At the GFN1-xTB (tight binding) level, beta-Ga2O3 in C2/m (+2.25% shear strain between [001] and [010]) shows an E(ε) − E(0) of 0.053 meV atom⁻¹ and a tangential stress of 0.052 GPa.
At the PBEsol level, Mg3MnO4 in Pm-3m, #221 (-1% biaxial strain parallel to (001)) shows an electron effective mass of 0.34 m_0.
Measurements on Tl (P63/mmc) find a C11 of 41.9 GPa (hexagonal, single crystal, 298 K), a C12 of 35.4 GPa (hexagonal, single crystal, 298 K, adiabatic), a C13 of 29 GPa (single crystal, 300 K), a C33 of 52.8 GPa (single crystal, 300 K) and a C44 of 7.26 GPa (single crystal, 300 K, ultrasonic pulse-echo). According to PET-MAD-S 1.6 (machine-learned potential), hcp thallium has a second-order elastic constant C11 of 12.68 GPa, a second-order elastic constant C12 of 46.19 GPa, a second-order elastic constant C13 of 21.07 GPa, a second-order elastic constant C33 of 37.86 GPa and a second-order elastic constant C44 of 0.26 GPa.
According to MACE-MPA-0 (machine-learned potential), Ga2Al4PAs5 in P3m1 has a G_VRH of 34.38 GPa, a Hill-averaged Young's modulus of 90.13 GPa, a second-order elastic constant C11 of 128.4 GPa, a second-order elastic constant C12 of 61.62 GPa, a second-order elastic constant C13 of 45.38 GPa and a second-order elastic constant C33 of 153.8 GPa.